DFT results

strontium aluminum niobate (Fm-3m, No. 225), Sb replacing Nb, 1 in every 4 substituted by WC (remark: doubtful: it includes the strain energy of another functional's geometry) -> substitution energy 6.09 eV
La2Ir3CoSi4 (P-4m2, No. 115) by DFT (r2SCAN) -> lattice constant a 4.087 Å, lattice constant c 10.36 Å
Mn2Fe3Co2 (C2/m, No. 12) by MACE-MPA-0 (machine-learned potential) -> energy of formation 0.03 eV/atom
BaY2O2 (I4/mmm), (101) surface, 7.7 Å film by hybrid DFT (HSE06) (remark: doubtful: it includes the strain energy of another functional's geometry) -> surface energy 0.66 J/m2
Sr2Ir2O7 (Fd-3m) by hybrid DFT (HSE06) -> density of states within about 0.4 eV of the Fermi level 0.386 states/eV per atom, spin polarisation near the Fermi level -22.61 %, largest spin moment on one atom 0.334 μB
Ca3La6BC2Sn3 (C2/m, No. 12) by DFT (PBEsol) -> volume 26.7 Å³/atom
Zr3CoAl3Sn2 (P-62m, No. 189), (10-10) surface, t_film = 6.0 Å by HSEsol -> spin polarisation near the Fermi level 17.29 %, largest spin moment on one atom 0.948 μB
Zr6TiC7 (C2/m, No. 12), Sc replacing Zr (site 1 of 3), 1 in every 18 substituted by PET-OMAD-S (machine-learned potential) -> substitution energy 1.13 eV
ScCu4In (F-43m, No. 216), Zn replacing Cu, 1 in every 16 substituted by optPBE-vdW -> density of states within about 0.4 eV of the Fermi level 0.348 states/eV per atom
RuIr2Cu2Al4 (I-4m2, No. 119), (1 0 0) surface, t_film = 8.1 Å by HSE12s -> density of states within about 0.2 eV of the Fermi level 0.343 states/eV per atom
Cd2In2O5 (R3m, No. 160), neutral Cd self-interstitial, 36-atom cell, μ_i = μ_i(pure element) by r2SCAN+D4 -> defect formation energy 2.28 eV
CaRhIrSn2 (P4/nmm) by HLE17 -> density of states within about 0.4 eV of the Fermi level 0.531 states/eV per atom
Mg3La4 (P2/m, No. 10), neutral La vacancy defect (14-fold site), 28-atom simulation cell, Mg-rich chemical potentials by DFT (r2SCAN) (remark: doubtful: it includes the strain energy of another functional's geometry) -> defect formation energy 0.80 eV
NiSi (Pmmn), Ga substituting for Ni, 1 in 16 by DFT (r2SCAN) -> lattice constant c 4.684 Å, mean distance from the doped site to its 6 nearest neighbours 2.521 Å, change in volume per atom 2.272 %
KNOF2 (Pnma), (100) surface, 13.8 Å film by DFT (PBEsol) -> ionization energy 6.76 eV
ordered Ga1.5Al0.5NP (Amm2, No. 38), Zn replacing Ga (site 1 of 2), 1 in every 18 substituted by r2SCAN+SOC -> theoretical gap between filled and empty levels 0.000 eV
2Ha-tantalum diselenide, Te replacing Ta, 1 in every 8 substituted by r2SCAN+D3(BJ) -> lattice constant a 3.506 Å, lattice constant c 12.94 Å, mean distance from the doped site to its 6 nearest neighbours 2.765 Å, change in volume per atom 3.325 %
Y2Hf3Zn2 (R3m), Al substituting for Zn (next to 4 Hf, 4 Y and 3 Zn), 1 in 8 by DFT (r2SCAN) -> lattice constant a 4.970 Å, lattice constant c 22.04 Å, mean distance from the doped site to its 11 nearest neighbours 3.120 Å, change in volume per atom 0.341 %
B8 magnesium telluride, (11-20) surface, t_film = 6.3 Å by HSE12s -> ionization energy 5.92 eV
In4GaAlN6 (P3, No. 143), neutral In vacancy defect (site 1 of 2), 36-atom cell, μ_i = μ_i(pure element) by r2SCAN+D3(BJ) (remark: doubtful: it includes the strain energy of another functional's geometry) -> defect formation energy 6.52 eV
Y6Bi5Te (C2/m, No. 12), (0 1 0) surface, t_film = 6.6 Å by DFT (PBEsol) -> work function 3.80 eV
BaCuSi (P213) by PET-MAD-S 1.6 (machine-learned potential) -> longitudinal speed of sound in a polycrystal 4.176 km/s, transverse speed of sound in a polycrystal 2.213 km/s, elastic Debye temperature 254.8 K
SrAuBiSe3 (P21/m, No. 11) by hybrid DFT (HSE06) -> theoretical gap between filled and empty levels 0.000 eV
1T-palladium diselenide, (11-20) surface, t_film = 7.5 Å by DFT (r2SCAN) -> work function 4.84 eV; vs measured: PdSe2 (puckered pentagonal layered, Pbca): work function 4.88 eV (film, 20 layers, Kelvin probe force microscopy)
Ni2In3 (P-3m1, No. 164), (11-20) surface, t_film = 8.7 Å by HISS -> density of states within about 0.2 eV of the Fermi level 0.344 states/eV per atom
As2SO2 (C2, No. 5) by rev-vdW-DF2 -> volume 19.1 Å³/atom
Tl3CoCl5 (I4/mcm), neutral Cl vacancy (4-fold site), 36-atom cell, from the pure elements by hybrid DFT (HSE06) (remark: doubtful: it includes the strain energy of another functional's geometry) -> defect formation energy 3.17 eV
YCuP (P63/mmc, No. 194), neutral P vacancy defect, 24-atom cell, μ_i = μ_i(pure element) by MACE-MPA-0 (machine-learned potential) -> defect formation energy 3.56 eV
MgZr3C2 (P63/mmc, No. 194), B replacing C, 1 in every 12 substituted by hybrid DFT (HSE06) -> substitution energy 1.09 eV
Ta2AgAl3 (P63/mmc, No. 194), neutral Ag-on-Ta antisite, 36-atom cell, μ_i = μ_i(pure element) by DFT-LDA (remark: doubtful: it includes the strain energy of another functional's geometry) -> defect formation energy 1.79 eV
V2CS2 (P-3m1), sheet, 1 layer by DFT (r2SCAN) -> theoretical band gap 0.00 eV
Zr6RhSb2 (P31m), neutral Rh interstitial, 27-atom cell by DFT (r2SCAN) -> largest shift of a host atom 0.490 Å